Al5Ru (space group P-62m) by DFT-PBEsol -> resistivity at 300 K 34 μΩ cm
inverse spinel Fe3O4, +3% uniaxial strain along [001], other dimensions held by DFT-PBEsol (remark: doubtful; without LO-TO splitting) -> highest zone-center phonon 598 cm-1 [experiment: unstrained Fe3O4 (cubic inverse spinel, Fd-3m): highest zone-centre phonon = 668 cm⁻¹ (single crystal, Raman spectroscopy)]
ZnPt2Y3 (space group P4/mmm) by r2SCAN+rVV10 -> density of states within about 0.2 eV of the Fermi level 0.540 states/eV per atom
KAsS2 (space group P-3m1) by HISS (remark: without LO-TO splitting) -> highest zone-center phonon 298 cm-1